Simulation summary

| Formula | Symmetry | System | Functional | Remark | ω_max(Γ) [cm-1] | measured |
|---|---|---|---|---|---|---|
| tetragonal ZrVW2 | P4/mmm | - | HSE12 | without LO-TO splitting | 304 | - |
| alpha-RbN3 | I4/mcm | - | r2SCAN | without LO-TO splitting | 2100 | highest zone-centre phonon = 2008 cm⁻¹ (infrared) |
| rhombohedral WAg5 | R32 | - | MACE-MPA-0 (machine-learned potential) | without LO-TO splitting | 164 | - |
| rhombohedral AlFBrI | R3m | - | HSE06+D3 | without LO-TO splitting | 383 | - |
| tetragonal PtCu2Zn3 | P4/mmm | - | PBEsol | without LO-TO splitting | 216 | - |
| orthorhombic TaPd2 | Immm | -1.5% equibiaxial strain in (100) | PBEsol | without LO-TO splitting | 221 | - |
| tetragonal TiIr2Al | I4/mmm | - | PET-OMat-S (machine-learned potential) | without LO-TO splitting | 325 | - |
| triclinic MgZn2In2Se6 | P1 | -1% equibiaxial strain in (100) | MACE-MPA-0 (machine-learned potential) | without LO-TO splitting | 281 | - |
| rhombohedral VPbO2 | R-3m | [11-20] axis strained uniaxially by +2% | r2SCAN | doubtful: the cells may be in different spin or electronic states, so their differences needn't come from the stated change; without LO-TO splitting | 515 | - |
| orthorhombic Ga2TaAsO8 | Cmmm | -3.6% equibiaxial strain in (010) | r2SCAN | without LO-TO splitting | 1017 | - |
| Cs2K3NaH4F2 | C2 | +1.5% biaxial strain in the (001) plane, other dimensions held | PBEsol | without LO-TO splitting | 842 | - |
| α-quartz SiO2 | P3221 | +4.5% shear strain between [1-100] and [0001] | HSE06 | without LO-TO splitting | 1201 | unstrained SiO2 (P3221): highest zone-centre phonon = 1157 cm⁻¹ (1.5 K, infrared reflectivity fit) |